Calculated properties

Compound; Space group; System; Functional; Remark; Result; measured
YFe3; R-3m, no. 166; -; PBE+D3; -; "lattice parameter a 5.024 angstrom; lattice constant c 23.983 angstrom"; a = 5.133, c = 24.6 Å (PuNi3 type)
B11 TiAu; P4/nmm; -; r²SCAN+D3; -; "lattice parameter a 3.305 angstrom; lattice constant c 6.049 angstrom"; a = 3.335, c = 6.028 Å
RbSb; P212121; -; vdW-DF-cx; -; formation energy from the elements -0.45 eV per atom; formation enthalpy = -100 kJ/mol, or -0.5182 eV/atom (298.15 K, National Bureau of Standards selected value)
β-Ti3Au; -; -; r²SCAN+D3; -; mean atomic volume 16.1 Å³/atom; volume = 16.54 Å³/atom (diffraction)
PdCrO2; R-3m, no. 166; -; r²SCAN0; -; spin magnetic moment μ_S on the chromium atom 2.44 μ_B; ordered moment = 2.2 μB (delafossite, single crystal, for Cr, 2 K, single-crystal neutron diffraction)
D022 VNi3; I4/mmm; -; MS2; -; net magnetization 0.00 μB/atom; -
rock-salt calcium sulphide; Fm-3m, no. 225; -; HSEsol; without LO-TO splitting; maximum zone-center phonon frequency (no LO-TO splitting) 235 1/cm; highest zone-centre phonon = 229 cm⁻¹ (single crystal, infrared reflection)
bixbyite In2O3; Ia-3; -; revPBE+D3; -; mean atomic volume 13.4 Å³/atom; volume = 12.94 Å³/atom (diffraction)
Ba4Ru3O10; Cmce; -; revPBE+D3; -; formation energy from the elements -1.89 eV per atom; -
delafossite silver indium oxide; -; -; PBEsol; -; "lattice parameter a 3.282 angstrom; lattice constant c 18.810 angstrom"; a = 3.276, c = 18.875 Å (3-layer polytype, powder X-ray diffraction)
double perovskite Ca2AlTaO6; -; -; r²SCAN0; of the electrons alone, at long wavelengths; "optical index n 1.91; n_max − n_min 0.0105"; -
CeNi2Al3; P6/mmm, no. 191; -; HSEsol; -; "lattice parameter a 5.304 angstrom; lattice constant c 3.978 angstrom"; a = 5.329, c = 4.052 Å (polycrystal, powder X-ray diffraction)
layered perovskite distrontium ruthenate; -; -; BLYP; -; "rigidity modulus μ of the isotropic aggregate 62.2 GPa; polycrystalline Young's modulus E 160 GPa; isotropic Poisson ratio ν 0.284; second-order elastic constant C11 223 GPa; second-order elastic constant C12 81.9 GPa; second-order elastic constant C13 73.8 GPa"; shear modulus = 66.79 GPa (single crystal, 295 K), C11 = 232 GPa (single crystal, 300 K, resonant ultrasound spectroscopy), C12 = 128 GPa (single crystal, 4 K, pulse-echo ultrasound), C13 = 85 GPa (tetragonal layered perovskite, single crystal, 4 K, resonant ultrasound spectroscopy)
rhodium germanide; Pnma, no. 62; -; r²SCANh; -; mean atomic volume 14.9 Å³/atom; volume = 15.01 Å³/atom (diffraction)
spinel cadmium chromium sulfide; Fd-3m, no. 227; r2SCAN-optimized structure; LC-ωPBE; -; theoretical energy gap 6.70 eV; optical gap = 1.57 eV (optical absorption edge at room temperature)
hemimorphite (Zn4Si2O7(OH)2·H2O); -; -; revTPSS; -; theoretical energy gap 3.34 eV; -
NaYbP2S6; P-1, no. 2; -; SCAN; -; theoretical energy gap 0.00 eV; -
SmRh2; Fd-3m; -; r²SCANh; -; mean atomic volume 17.8 Å³/atom; volume = 17.86 Å³/atom (diffraction)
ruthenium sesquisilicide; Pbcn, no. 60; -; LAK; -; theoretical energy gap 0.75 eV; band gap = 0.84 eV (single crystal, photothermal deflection spectroscopy)
tetragonal dimanganese boride; I4/mcm, no. 140; -; PBEsol; -; formation energy from the elements -0.44 eV per atom; formation enthalpy = -91.6 kJ/mol (tetragonal, 298 K)
KI; Fm-3m; -; PBE; -; electronic part of the relative permittivity (ε_el) 2.80; electronic permittivity = 2.65 (square of refractive index)
pyrite iron(II) disulfide; -; -; r²SCAN0; of the electrons alone, at long wavelengths; "optical index n 2.85; n_max − n_min 0.000"; refractive index = 2.6 (at 550 nm)
LaTi2Al20; Fd-3m; -; vdW-DF-cx; -; mean atomic volume 17.2 Å³/atom; volume = 17.52 Å³/atom (298 K, diffraction)
Pb2O3; P21/c; on the r2SCAN structure; DD-RSH-CAM with spin-orbit coupling; -; theoretical direct gap E_g^dir 2.59 eV; -